Calculated properties

Calculations on Pb2 Se3 (C2/c) with HSE06 yield a calculated E$_{gap}$ of 0.87 eV. With TM, we obtain for C$_{26}$H$_{18}$N$_{4}$Ni (Cmc2$_{1}$) (under an applied pressure of 4.5 GPa) a calculated E$_{gap}$ of 1.17 eV. With HSE06, we obtain for Hf1 S2 Se2 Ta1 (P-3m1) a calculated E$_{gap}$ of 0.00 eV. Calculations on Au4 Ca1 Pt2 (I4/mmm) (uniaxial strain ∥ [110]: +1.2%) with r²SCAN yield a calculated E$_{gap}$ of 0.00 eV. In experiments on BiS2 (C2/m), the optical gap is 1.1 eV (at an unstated temperature, by UV-Vis-NIR spectroscopy). With r²SCAN+rVV10, we obtain for BiS2 (C2/m) a calculated E$_{gap}$ of 1.29 eV. Calculations on Hg2 Rb1 Sc1 Te4 (I222) (+2.25% shear, axes [010] and [100]) with sX-LDA yield a calculated E$_{gap}$ of 1.66 eV. With LAK, we obtain for B4 Cr1 W3 (Imm2) a calculated E$_{gap}$ of 0.00 eV. With PBEsol+SOC, we obtain for SmZn₂Ge₂ (#139) (in the SmAg₂Ge₂ lattice) a calculated E$_{gap}$ of 0.00 eV. Calculations on Au9 Cu2 Mn1 (P4/mmm) (under an applied pressure of 10 GPa) with r²SCAN yield a calculated E$_{gap}$ of 0.00 eV. Experimentally, InSe (P-6m2) has a band gap of 1.31 eV (4 K, near-band-edge photoluminescence peak). Calculations on ε-InSe (P-6m2) with HSE12s yield a calculated E$_{gap}$ of 1.27 eV. Calculations on Cd2 Ge3 O8 (C2/m) with LAK yield a calculated E$_{gap}$ of 2.60 eV. With HSE06+D3, we obtain for C$_{2}$H$_{18}$CdN$_{2}$O$_{12}$S$_{2}$ (P-1) (+0.8% (001) biaxial strain) a calculated E$_{gap}$ of 6.68 eV. With r²SCAN, we obtain for B2 IrAl (Pm-3m) (+0.75% biaxial strain in the (111) plane) a calculated E$_{gap}$ of 0.00 eV. Calculations on Na3TeF (Pm-3m) (+1.5% biaxial strain in the (001) plane) with HSE06 yield a calculated E$_{gap}$ of 2.93 eV. Calculations on Ga1 Ti2 Zn1 (P4/mmm) (under biaxial strain of +3.6% in the (001) plane, other dimensions fixed) with HSE06 yield a calculated E$_{gap}$ of 0.00 eV. In experiments on GaAs0.75Sb0.25 (alloy, F-43m), the band gap is 1.08 eV (film, 300 K, photoemission). With evGW@r²SCAN, we obtain for As3 Ga4 Sb1 (Pm) a calculated E$_{gap}$ of 0.66 eV.